| Crystal | Space group | System | experimental value | Functional | Remark | Result |
|---|---|---|---|---|---|---|
| A15 V3Pd | Pm-3n | Si substituting for V, 1 in 24 | - | r2SCAN+SOC | - | mean density of states in a window of roughly ±0.4 eV centred on E_F 1.152 states/eV per atom |
| Pb3O4 | P42/mbc | - | band gap 2.1 eV (powder, optical) | vdW-DF3-opt1 | - | computed widest band gap in the vicinity of the Fermi level 1.252 eV; computed gap between the highest occupied and lowest unoccupied levels 1.252 eV |
| Ni2 Pd1 Sn4 | C2/m | (001) facet, 10.1 Å film | - | HSE06 | doubtful: it includes the strain energy of another functional's geometry | specific surface energy 1.03 J/m² |
| Ge3 Nb5 Ti1 | R3 | - | - | optB88-vdW | doubtful: it includes the strain energy of another functional's geometry | E_f 0.00 eV atom⁻¹ |
| Ag3 Al2 Zn3 | C2/m | (010) facet, 4.6 Å film | - | r2SCAN | - | mean density of states in a window of roughly ±0.2 eV centred on E_F 0.439 states/eV per atom |
| Hf5 N6 Nb1 | R32 | - | - | HSE06 | - | bulk modulus B 289 GPa |
| La2 Pd2 Pt1 | Immm | (001) facet, 8.0 Å film | - | PBEsol | - | specific surface energy 1.41 J/m² |
| Ni3Fe | P4/mmm | (110) surface, 3.5 Å film | - | PBEsol+DMFT | - | largest long-lived d-shell local moment in the paramagnetic state 2.749 Bohr magnetons; maximum instantaneous local moment of a d shell 2.892 Bohr magnetons |